Calculated properties

Compound & Symmetry & Case & Method & Remark & ω$_{max}$(Γ) [cm^-1] & measured \\
\hline
hexagonal ZnSe & - & +2.4% biaxial strain in the (10-10) plane, other dimensions held & PBEsol+D3 & without LO-TO splitting & 210 & unstrained ZnSe (zinc blende, F-43m): highest zone-centre phonon 205 cm⁻¹ (powder, 300 K, Raman scattering) \\
rhombohedral ordered Ge$_{0.5}$Si$_{0.5}$C & R3m & - & PET-OMAD-S (machine-learned potential) & without LO-TO splitting & 928 & - \\
cubic CuCd & Fd$\bar{3}$m & - & r2SCAN & without LO-TO splitting & 166 & - \\
trigonal LaIn$_2$N$_3$ & P$\bar{3}$m1 & - & PET-OMAD-S (machine-learned potential) & without LO-TO splitting & 571 & - \\